{"compound": "In4Ga3AlN8", "space_group": "P3m1", "system": "-1.5% biaxial strain in the (11-20) plane, other dimensions held", "method": "r2SCAN", "energy relative to the unstrained cell [meV/atom]": 7.824, "mean in-plane stress, positive in tension [GPa]": -6.231}
{"compound": "YIn2N3", "space_group": "Immm, no. 71", "system": "same cell size and shape as YSc2N3", "method": "MACE-MPA-0 (machine-learned potential)", "bulk modulus [GPa]": 220}
{"compound": "In2AlBi3", "space_group": "P3m1, no. 156", "method": "r2SCAN", "density of states within about 0.2 eV of the Fermi level [states/eV per atom]": 0.035, "shear modulus (Hill average) [GPa]": 19.10, "Young's modulus (Hill average) [GPa]": 49.13, "elastic constant C11 [GPa]": 66.96, "elastic constant C12 [GPa]": 25.48, "elastic constant C13 [GPa]": 21.68}
{"compound": "ordered In0.5Al0.5N", "space_group": "I-42d, no. 122", "method": "PBE0@PBE", "calculated band gap [eV]": 3.11, "measured": "In0.5Al0.5N (alloy, wurtzite, P63mc): optical gap 2.56 eV (film, sputtered on sapphire, degenerate n-type 10^20-10^21 cm-3, Burstein-Moss shifted)"}
{"compound": "Ge2Sc2Te5", "space_group": "P-3m1, no. 164", "system": "+2.4% equibiaxial strain in (0001)", "method": "LDA", "volume [Å³/atom]": 28.0}
{"compound": "HfTi2O6", "space_group": "P-3m1, no. 164", "method": "PBE", "calculated smallest direct gap [eV]": 1.762}
{"compound": "Cr2MoO9", "space_group": "Cmmm, no. 65", "method": "PBEsol", "formation energy [eV/atom]": -1.54}
{"compound": "SnSi4Ge5", "space_group": "I-4m2", "method": "GFN1-xTB (tight binding)", "volume [Å³/atom]": 24.0}
{"compound": "Ge5SiN8", "space_group": "F-43m", "method": "PBEsol", "hole mass (harmonic mean over directions) [m_e]": 0.690}
{"compound": "wurtzite InSb", "space_group": "P63mc", "method": "PBE", "bulk modulus [GPa]": 37, "measured": "InSb (zincblende, F-43m): bulk modulus 48 GPa (low-temperature limit)"}
{"compound": "PbCaTi2O6", "space_group": "I-42m, no. 121", "method": "LDA", "remark": "doubtful", "hole mass (harmonic mean over directions) [m_e]": 0.959}
{"compound": "Al2PAs", "space_group": "P3m1", "system": "+3% biaxial strain in the (0001) plane, other dimensions held", "method": "PBE", "mean distance to the nearest neighbour [Å]": 2.452, "shortest distance from As to its first shell of neighbours [Å]": 2.505, "longest distance from As to its first shell of neighbours [Å]": 2.513}
{"compound": "Sc3AlO6", "space_group": "R3, no. 146", "method": "PBE", "electron effective mass [m_e]": 2.39}
{"compound": "SnS2", "space_group": "Fd-3m, no. 227", "system": "+2% strain applied along the [110] axis", "method": "HSEsol", "calculated band gap [eV]": 1.87, "measured": "unstrained SnS2 (2H): band gap 2.18 eV"}
{"compound": "Cd3ZnTe4", "space_group": "P-43m", "method": "PBEsol+D3(BJ)", "shear modulus (Hill average) [GPa]": 15.74, "Young's modulus (Hill average) [GPa]": 42.63, "elastic constant C11 [GPa]": 61.23, "elastic constant C12 [GPa]": 42.55, "elastic constant C44 [GPa]": 22.33}
{"compound": "HfO2", "space_group": "P42/nmc", "system": "-2% biaxial strain in the (001) plane", "method": "CHGNet 0.3.0 (machine-learned potential)", "energy relative to the unstrained cell [meV/atom]": 14.05, "mean in-plane stress, positive in tension [GPa]": -9.965}
{"compound": "MgZn2O3", "space_group": "P-3m1, no. 164", "method": "PBE", "density [g/cm³]": 5.635, "mean distance to the nearest neighbour [Å]": 2.144}
{"compound": "AgLiH2O2", "space_group": "Pm, no. 6", "system": "under 16 GPa", "method": "WC", "density of states within about 0.2 eV of the Fermi level [states/eV per atom]": 0.013}
{"compound": "VCr2MoN4", "space_group": "Pmm2, no. 25", "method": "SevenNet-0 (machine-learned potential)", "lowest optical phonon at the zone centre (negative if imaginary) [cm⁻¹]": 89.05}
{"compound": "In5ScN6", "space_group": "R3, no. 146", "system": "same cell size and shape as In5AlN6", "method": "r2SCAN", "calculated band gap [eV]": 1.12}
{"compound": "alpha-CaF2", "method": "PBE+D3", "volume [Å³/atom]": 13.8, "measured": "volume 13.59 Å³/atom (diffraction)"}
{"compound": "WS2", "space_group": "P63/mmc", "system": "-2% biaxial strain in the (0001) plane", "method": "PBE+D3(BJ)", "strain normal to the (0001) plane [%]": 0.668}
{"compound": "PdTeSe", "space_group": "C2/m", "system": "+1.5% uniaxial strain along [010]", "method": "PET-OMat-S (machine-learned potential)", "energy relative to the unstrained cell [meV/atom]": 1.217, "uniaxial stress, positive in tension [GPa]": 1.177}
{"compound": "TiSiO4", "space_group": "C2, no. 5", "system": "+4.5% strain applied along the [001] axis", "method": "revPBE", "calculated smallest direct gap [eV]": 3.485}